r2SCAN+U+rVV10 run on V5MgO10 (#1), (-112) face finished: surface energy = 1.1 J/m²
DD-r2SCANH with spin-orbit coupling run on ZnGaAsS (R3m) finished: calculated VBM–CBM gap = 2.0 eV
B3LYP run on ZrCu8Si3S12 (#1) finished: calculated VBM–CBM gap = 2.5 eV
r2SCAN+rVV10 run on BiYOSe2 (#129), (001) face finished: semilocal EA = 4.47 eV, ionisation potential from a semi-local functional = 5.35 eV
r2SCAN+rVV10 run on In5Hf2 (#127) finished: modulus of rigidity = 54 GPa, E-modulus = 134 GPa
r2SCAN run on RhAsO4 (#109) finished: cell volume per atom = 10 Å³/atom
r2SCAN, against HSE06's band edges run on SnBeP2 (#122), substitutional silver on the tin site (Ag(Sn)) finished: acceptor transition level relative to the valence band maximum = 0.48 eV, deepest defect transition level, from the nearer of the VBM and CBM = 0.67 eV
r2SCAN run on Mo3W2Nb4 (#139) finished: cell volume per atom = 17 Å³/atom
r2SCAN run on Na2Ag5Zn5 (Pmmm), (001) surface finished: NH3 adsorption energy ΔE_ads in the molecular state from r2SCAN = -0.50 eV
r2SCAN+rVV10 run on ThSnGe (Cmcm), (001) surface finished: surface energy = 1.1 J/m²
r2SCAN+D4 run on MoAs2O7 (#14) finished: magnetization M = 0.0 μB per atom
HSE06 run on Er2SrSe4 (#10) (remark: 4f levels left out) finished: calculated VBM–CBM gap = 2.0 eV
G0W0 with the Wannier-Mott model (from r2SCAN) run on tetradymite-type Sb2Te2Se (remark: with the binding by the Wannier-Mott model) finished: calculated optical band gap (G0W0-BSE) = 0.38 eV, lowest direct excitonic transition energy from G₀W₀ and the Bethe–Salpeter equation = 0.38 eV [observed: band gap 0.34 eV (296 K, optical transmission)]
r2SCAN run on Pt2SrAs2 (#14) finished: magnetization M = 0.0 μB per atom
r2SCAN+U run on MnN2O6 (#205) finished: magnetization M = 0.0 μB per atom
a fit to the RPA's screening (on r2SCAN's bands) run on ordered Cd0.2Zn0.8Te (#156) finished: screening wavenumber = 1.16 Å⁻¹